Sc3AlN4 (P2/c, no. 13) by RPBE (remark: doubtful: it includes the strain energy of another functional's geometry) → E − E(I4/mmm ordering) -20.43 meV/atom
HfReS2Te2 (Imm2, no. 44), (001) plane strained biaxially by -1% by PBE → cell volume per atom 25 Å³ per atom
MnSO4 (Cmcm), spins ferromagnetic by PBEsol → cell volume per atom 12 Å³ per atom [experimental value: MnSO4 (Cmcm): volume 12.09 Å³/atom (diffraction)]
cubic germanium selenide, under 2 GPa by r2SCAN → cell volume per atom 22 Å³ per atom [experimental value: GeSe (Pnma) at ambient pressure: volume 22.57 Å³/atom (diffraction)]
Fe2Co2N (P4/mmm, no. 123), (001) plane strained biaxially by -3.6% by PBE → net magnetic moment μ 1.5 μB per atom
PdAg5Sn2 (Pmm2) by MACE-MPA-0 (machine-learned potential) → lowest zone-center optical phonon frequency (negative if imaginary) 39.42 cm⁻¹
AlB2-type holmium diboride, (0001) plane strained biaxially by -2% by WC → net magnetic moment μ 1.3 μB per atom [experimental value: HoB2 (P6/mmm): net moment 3 μB/atom (in a field of 5 T, at 2 K, by magnetisation, on a single crystal)]
Mn3Ni3AsP2 (P-6, no. 174), (0001) plane strained biaxially by +1.2% by PBEsol → net magnetic moment μ 0.8 μB per atom
selenium (P3121, no. 152), shear strain of +1.2% between the [0001] and [11-20] directions by HSE06@PBE → calculated min. direct gap 1.049 eV [experimental value: unstrained Se (P3221): smallest direct gap 1.95 eV (at an unstated temperature)]
Ti2AgCu (P4mm, no. 99) by PET-OMat-S (machine-learned potential) → compression modulus 117 GPa
MnBi2Te4 (R-3m, no. 166) by LDA → maximum local spin moment 4.178 Bohr magnetons [experimental value: ordered moment 4.04 μB (for Mn, 10 K, neutron powder diffraction)]
4H-zinc sulfide, (0001) plane strained biaxially by -1.6% by Stillinger-Weber (force field) → strain-induced change in total energy 3.955 meV/atom, mean biaxial stress (tension positive) -2.248 GPa
CdMnS2 (Cm, no. 8) by vdW-DF-cx → effective mass of electrons 1.81 m_0
orthorhombic TiNiSi (Pnma), -1.5% biaxial strain in the (100) plane by PET-MAD-S 1.6 (machine-learned potential) → cell volume per atom 13 Å³ per atom [experimental value: unstrained TiNiSi (Pnma): volume 13.19 Å³/atom (diffraction)]
Tl-2201 (Tl-2201) (I4/mmm, no. 139), under biaxial strain of +2.25% in the (100) plane, other dimensions fixed by PBE → net magnetic moment μ 0.0 μB per atom
Sn3SSe2 (P-3m1) by PBEsol → enthalpy of formation -0.4 eV per atom
Ta2WMo2C5 (P3m1, no. 156) by PBEsol → enthalpy of formation -0.2 eV per atom
InGaSe2 (I222, no. 23), -1% strain applied along the [010] axis by MACE-MPA-0 (machine-learned potential) → strain-induced change in total energy 0.329 meV/atom, longitudinal stress in uniaxial tension (+) or compression (−) -0.398 GPa
rutile titanium dioxide (P42/mnm, no. 136), +1% strain applied along the [001] axis by GFN1-xTB (tight binding) → cell volume per atom 9 Å³ per atom [experimental value: unstrained TiO2 (P42/mnm): volume 10.39 Å³/atom (diffraction)]
Cd2SeTe (P3m1, no. 156), (11-20) plane strained biaxially by -1% by PET-MAD-S 1.6 (machine-learned potential) → cell volume per atom 32 Å³ per atom
Sr2HfNbO6 (I4/m, no. 87) by PBE → density of electronic states g(E) within roughly 0.2 eV on either side of the Fermi level 0.247 states/eV per atom
Ti2AlC (P63/mmc, no. 194), lattice fixed to that of V2AlC by PBE → density of electronic states g(E) within roughly 0.2 eV on either side of the Fermi level 0.369 states/eV per atom
TaWTi2N4 (P3m1, no. 156), +1.6% strain applied along the [0001] axis by vdW-DF-cx → density of electronic states g(E) within roughly 0.4 eV on either side of the Fermi level 0.399 states/eV per atom
Dy3MnAlS7 (P63, no. 173) by PBE → enthalpy of formation -1.9 eV per atom